Calculations on ordered Zr₀.₅Ti₀.₅GeSe (space group P4mm, tetragonal) with r²SCAN yield a V/N of 18.2 Å^3/atom.
Calculations on Cr5Se4 (space group I4/m) with r²SCAN yield a unit-cell edge length a of 8.916 Å, a lattice parameter c of 3.640 Å, a mass density of 6.609 g/cm^3 and a mean nearest-neighbour distance of 2.445 Å.
With GGA-PBEsol, we obtain for MgNi₃O₄ (space group Pm-3n, cubic) a V/N of 9.1 Å^3/atom.
With r²SCAN, we obtain for Ca₂GeSe₄ (space group Cmmm, orthorhombic) a reflectance (589 nm) of 20.02 %, a n(589 nm) of 2.510, a 589 nm extinction coefficient of 0.482, a n(193 nm) of 2.086 and a 193 nm extinction coefficient of 2.017.
Calculations on ordered Cd₀.₂Hg₀.₈Se₀.₄Te₀.₆ (space group C2/m, monoclinic) (under 1.5 GPa pressure) with GGA-PBEsol yield a V/N of 24.9 Å^3/atom.
With r²SCAN, we obtain for Ga5Al3PSb7 (space group Pmm2) an average electron effective mass of 0.14 m0.
Calculations on CsCdN3O6 (space group R3) with MACE-MPA-0 (machine-learned potential) yield a V/N of 15.7 Å^3/atom. Measurements on it find a volume of 14.77 Å³/atom (diffraction).
Calculations on Mo₃Pt₅ (space group P4/mmm, tetragonal) with DFT-LDA yield a calculated VBM–CBM gap of 0.00 eV.
With AM05, we obtain for CuNi4Al5 (space group P3m1) (at 2 GPa) a calculated VBM–CBM gap of 0.00 eV.
Calculations on InGeP (space group P3m1) with OFR2 yield a photon energy at which the absorption coefficient reaches 10 μm⁻¹ of 1.696 eV, a reflectance (589 nm) of 41.24 %, a n(589 nm) of 4.036, a 589 nm extinction coefficient of 1.454, a n(193 nm) of 1.012 and a 193 nm extinction coefficient of 2.478.
With vdW-DF-C09, we obtain for CSe₂ (space group P-3m1, trigonal) (remark: doubtful: it includes the strain energy of another functional's geometry) a ΔE (vs. R-3c phase) of 463.0 meV/atom.
With DFT-LDA, we obtain for CoSbTi₂ (space group P2₁/m, monoclinic) (lattice fixed to that of Zr₂CoSb) a N(E) within ~0.2 eV of EF of 0.967 states/eV per atom.
With optB88-vdW, we obtain for Pb₃Pd₂Zr (space group Fmm2, orthorhombic) a N(E) within ~0.2 eV of EF of 0.597 states/eV per atom.
With HSE, we obtain for NaP₂TlZn₂ (space group P-3m1, trigonal) a ΔEf of -0.29 eV per atom.
Calculations on Mg₃Pb₃SSe₅ (space group P3m1, trigonal) with GGA-PBEsol yield a V/N of 23.8 Å^3/atom.
Calculations on HfSn2PtS8 (space group P3m1) (+3.6% biaxial strain in the (0001) plane) with r2SCAN+rVV10 yield a calculated VBM–CBM gap of 0.84 eV.
With PET-OMat-S (machine-learned potential), we obtain for Ru₂Si₄TaTi (space group P4mm, tetragonal) (remark: without LO-TO splitting) a highest optical phonon frequency at Γ of 373 cm⁻¹.
Calculations on Cl₂KTl (space group R-3m, rhombohedral) with SevenNet-0 (machine-learned potential) yield a ΔEf of -1.57 eV per atom.
With MACE-MPA-0 (machine-learned potential), we obtain for BaVCoP2 (space group I-4m2) a minimum optical phonon frequency ω_min at the Γ point (imaginary modes negative) of 97.45 cm⁻¹.
Calculations on NbS₅Te₃W₃ (space group P3m1, trigonal) ((0001) in-plane biaxial strain of +1.5%) with DFT-LDA yield a N(E) within ~0.4 eV of EF of 0.266 states/eV per atom.
With AK13, we obtain for CaTiN2O8 (space group P-3) a harmonic average of the effective mass of holes over crystal directions of 1.786 m0.
Calculations on Hg₃Mg₂O₆Zn (space group C2/m, monoclinic) with MACE-MPA-0 (machine-learned potential) yield a V/N of 14.1 Å^3/atom.
With r²SCAN, we obtain for Hf₃N₈Si₃ (space group C2, monoclinic) an average electron effective mass of 0.69 m0.
Calculations on F₆NO₂Pt (space group Cmmm, orthorhombic) (uniaxial strain ∥ [010]: +1.6%) with r2SCAN+D3(BJ) yield a d_max from F to its first coordination shell of 1.911 Å and an average strain perpendicular to the loading direction of -0.530 %.